Calculated properties

Sc₂Pd₂Sn (P4/mbm) | PBEsol+SOC | calculated band-gap energy: 0.00 eV
K₂N₂Cl (C2/m) | r2SCAN | cell volume per atom: 23.4 Å^3/atom
NbNi₂Rh₃Al₂ (P3m1), same cell size and shape as NbNi₂Cu₃Al₂ | vdW-DF-cx | DOS within ~0.2 eV of E_F: 0.689 states/eV per atom
C₁₀H₆Cl₂N₂S₂ (P1̄) | HSE06+D3 | calculated smallest valence-to-conduction band gap at the same k-point: 3.496 eV
LaLi₃Al₂ (P6/mmm) | MACE-MPA-0 (machine-learned potential) | cell volume per atom: 20.7 Å^3/atom
triclinic disilver dimolybdate | r²SCAN-L | calculated band-gap energy: 2.15 eV [experiment: band gap = 2.63 eV (diffuse reflectance)]
Ag₂CoSiTe₄ (I4̄) | MGGAC (remark: not the ground state) | largest local magnetic moment (spin contribution): 2.475 μB
V₃Ru₂ (P4/mmm) | AM05 | calculated band-gap energy: 0.00 eV
Ba2SbSnAs (P21/m) | r2SCAN | cell volume per atom: 39.2 Å^3/atom
Cr2Ir (C2/m) | PBEsol | calculated density: 13.47 g/cm^3 | average nearest-neighbor distance ⟨d_NN⟩: 2.433 Å | unit-cell edge length b: 2.752 Å | β (conventional cell): 108.1 degrees | average distance from the Cr site to its 13 nearest neighbors: 2.618 Å
C₁₆H₁₆N₂S₄ (P1̄) | HSE06+D3 | calculated smallest valence-to-conduction band gap at the same k-point: 3.025 eV
La₃CoInS₇ (P6₃), FM | PBEsol | ΔE_f: -1.55 eV per atom
OCl2 (I41/amd), at 0.5 GPa | EV93 (remark: doubtful) | hole effective mass m_h* harmonically averaged over directions: 4.494 m₀
germanium(IV) selenide (Fdd2) | revM06 | calculated band-gap energy: 4.24 eV [experiment: GeSe2 (amorphous): optical gap = 2.2 eV (optical absorption)]
PdTi7Ge4 (P-3m1) | r2SCAN (remark: doubtful: it includes the strain energy of another functional's geometry) | ΔE_f: -0.57 eV per atom
ScHf3C2Se2 (P3m1), on the lattice of ScHf3C2S2 | PBEsol | DOS within ~0.2 eV of E_F: 0.295 states/eV per atom
BeHg3S2Te2 (R3m), on the lattice of BeCd3S2Te2 | PBEsol | average nearest-neighbor distance ⟨d_NN⟩: 2.428 Å | average distance from the Hg site to its 4 nearest neighbors: 2.638 Å
aluminum(II) oxide (Imm2), under biaxial strain of -3% in the (010) plane, other dimensions fixed | HSE06 | calculated band-gap energy: 2.94 eV
Ba₂ScBiO₆ (P4/mmm), ordering with P4/mmm symmetry, 33% of pairs unlike | TASK | DOS within ~0.4 eV of E_F: 0.127 states/eV per atom
Ni₃P₂ (P4̄m2), same cell size and shape as Rh₃P₂ | r2SCAN | DOS within ~0.2 eV of E_F: 0.731 states/eV per atom
Au₄TeSeS₆ (P1) | PET-OMat-S (machine-learned potential) (remark: doubtful: it relaxed to a cell whose proportions differ from the given one's by over 8%) | Voigt–Reuss–Hill shear modulus: 6.82 GPa | Hill-averaged Young's modulus: 16.66 GPa | Voigt-Reuss-Hill Poisson ratio ν_VRH: 0.223 | longitudinal sound velocity v_l (polycrystalline): 1.788 km/s | S-wave velocity of the polycrystalline material: 1.068 km/s | Θ_D (elastic): 116.6 K
Zr₄WN₄ (I4/m) | r2SCAN | ΔE_f: -1.57 eV per atom
Mg3BeN2O (P4/mmm) | HSE06 (remark: without LO-TO splitting) | maximum zone-center phonon frequency (no LO-TO splitting): 1323 cm-1
TaNbN₂ (Cm) | PBEsol | ΔE_f: -0.92 eV per atom
Li₄Nb₄SO₇ (Cm) | r2SCAN | hole effective mass m_h* harmonically averaged over directions: 0.728 m₀
Co₃CuAl₄ (P2/m) | mBEEF | ΔE_f: -0.46 eV per atom
Mn₂Cd₅Ga (Pbam) | HSE06 | calculated band-gap energy: 0.00 eV
CaCuAuGeS4 (C2) | AM05 | calculated smallest valence-to-conduction band gap at the same k-point: 0.642 eV
CoPd₄Zn (P4/mmm) | PBEsol (remark: doubtful) | MCA energy (positive for easy-axis anisotropy): -0.061 meV per atom
Ba3Pb5O8 (I4mm) | TASK | electron effective mass m*: 0.84 m₀
dilithium peroxide (Cmce) | LDA (remark: doubtful: it relaxed to a cell whose proportions differ from the given one's by over 8%) | electron effective mass m*: 1.64 m₀
MgPb₂SeTe₂ (Immm) | WC (remark: doubtful: it includes the strain energy of another functional's geometry) | ΔE_f: -0.61 eV per atom